DFT-PBEsol run on rhombohedral Sb (R-3m), -2% biaxial strain in the (0001) plane finished: volume per atom = 29.3 Å³ per atom [experiment: unstrained Sb (R-3m): volume 30.20 Å³/atom (diffraction)]
PET-MAD-S 1.6 (machine-learned potential) run on Cd3In (Immm, no. 71), +1.6% [100] uniaxial strain finished: volume per atom = 23.4 Å³ per atom
DFT-PBE run on Ba2ZrTaO6 (P4/mmm, no. 123), +1% [100] uniaxial strain finished: volume per atom = 14.7 Å³ per atom
PET-MAD-S 1.6 (machine-learned potential) run on HgZn4S3Se2 (Cm), +2% biaxial strain in the (0001) plane finished: volume per atom = 22.6 Å³ per atom